* Al₄Ni in I4/mmm, no. 139: r²SCAN atomic volume 14.3 Å^3/atom
* β-HfBaP₂O₈: LDA+U atomic volume 14.2 Å^3/atom
* MoBa₃O₆ in C2/m, no. 12: HISS+SOC S-wave velocity of the polycrystalline material 1.996 km s⁻¹, elastic Debye temperature θ_D 263.6 K
* BaLaPd2P2 in C2/m: HSE06 atomic volume 22.6 Å^3/atom
* Sc3MoRu4 in P4/mmm: LAK atomic volume 16.7 Å^3/atom
* L12 Ni₃Mn in Pm3̄m, no. 221: LDA electronic DOS in a window of about ±0.2 eV centered on the Fermi energy 1.229 states/eV per atom, Fermi-surface average of v_F 2.092 10⁵ m/s, spin polarization around the Fermi energy 11.34 %, maximum spin magnetic moment on a single atom 2.956 Bohr magnetons [experiment: ordered moment = 3.5 μB (for Mn, roughly)]
* Ga3Al2N4Sb in Cm: r2SCAN+SOC electronic DOS in a window of about ±0.2 eV centered on the Fermi energy 0.129 states/eV per atom
* V₂Li₂MgBaO₈ in P3̄, no. 147: HSE06 theoretical direct gap E_g,dir 5.726 eV
* Al₂GaP₂As in P3m1, no. 156: r²SCAN (remark: without LO-TO splitting) highest-frequency Γ mode without LO–TO splitting 441 cm-1
* α-strontium metasilicate, +1.6% biaxial strain in the (100) plane: OFR2 theoretical electronic band gap 4.59 eV
* RbCs4F5 in C2/m: PET-MAD-S 1.6 (machine-learned potential) E_form -2.88 eV atom⁻¹
* InCuAgSc in F4̄3m, no. 216, -2% biaxial strain in the (001) plane: PBEsol (remark: without LO-TO splitting) highest-frequency Γ mode without LO–TO splitting 222 cm-1